DFT results

## vacancy-ordered double perovskite MoCs2Cl6
LDA results
mean atomic volume: 26.9 Å³/atom
experiment: volume 29.58 Å³/atom (293 K, diffraction)

## TaVN2 [P4/mmm], at 5 GPa
PBE results
DOS near EF (about ±0.2 eV): 0.743 states/eV per atom
mean carrier speed at the Fermi energy: 4.826 10⁵ m/s

## InAg [P3m1], uniaxially strained by +0.8% along [0001]
r2SCAN results
lattice parameter along the a axis: 3.206 angstrom
c: 9.515 angstrom
mass per unit volume: 8.731 g cm⁻³
mean nearest-neighbour distance: 2.914 angstrom
d_min(In–first shell): 2.973 angstrom
largest In–ligand distance in the first coordination shell: 3.262 angstrom

## AgNaCl2 [P-3m1]
PBEsol results
remark: doubtful: it includes the strain energy of another functional's geometry
ΔE relative to the P3m1 configuration: -2.915 meV atom⁻¹

## SnGeSSe [Pm], (001) biaxial strain, ε = -1.5%
LDA results
harmonic mean of the directional hole effective masses: 0.282 m_0

## Nb2Hf2CN3 [Pm]
PET-OMat-S (machine-learned potential) results
Hill shear modulus: 146.8 GPa
Hill-averaged Young's modulus: 369.5 GPa
VRH Poisson's ratio: 0.258
isotropic aggregate VP: 6.484 km/s
polycrystalline transverse sound velocity: 3.703 km/s
θD from elastic constants: 541.7 K

## NbTaC2 [P4/mmm], (110) biaxial strain, ε = -0.75%
PBEsol results
DOS near EF (about ±0.2 eV): 0.328 states/eV per atom
mean carrier speed at the Fermi energy: 8.722 10⁵ m/s
strain energy Es: 3.679 meV atom⁻¹
half-trace of the in-plane stress tensor (compression negative): -6.655 GPa

## Ti2SiN [R-3m], (11-20) biaxial strain, ε = +1.5%
PBE results
mean atomic volume: 12.8 Å³/atom

## GaInS2 [P-6m2], +3% strain along the [0001] axis, no transverse cell relaxation
PBE+D3(BJ) results
strain energy Es: 1.818 meV atom⁻¹
uniaxial stress (tension positive): 0.875 GPa

## tetragonal TiCaO3 [I4/mcm], uniaxially strained by -2% along [110]
GLLB-SC results
remark: doubtful
harmonic mean of the directional hole effective masses: 1.380 m_0

## Ta4Ge3C [P-43m]
RPBE results
total density of states (TDOS) at EF: 0.532 states/eV per atom

## Sn3GeO8 [C2/m], (001) biaxial strain, ε = +3%
PBEsol results
lattice parameter along the a axis: 9.591 angstrom
b lattice parameter: 6.466 angstrom
c: 4.538 angstrom
mass per unit volume: 6.571 g cm⁻³
mean nearest-neighbour distance: 1.985 angstrom
d_min(Sn–first shell): 2.027 angstrom